First-principles data

In the lab, MgTi2O5 (Cmcm) shows a volume of 11.37 Å³/atom (diffraction). At the HSEsol level, karrooite (MgTi2O5) in Cmcm shows a volume of 11 Å³/atom.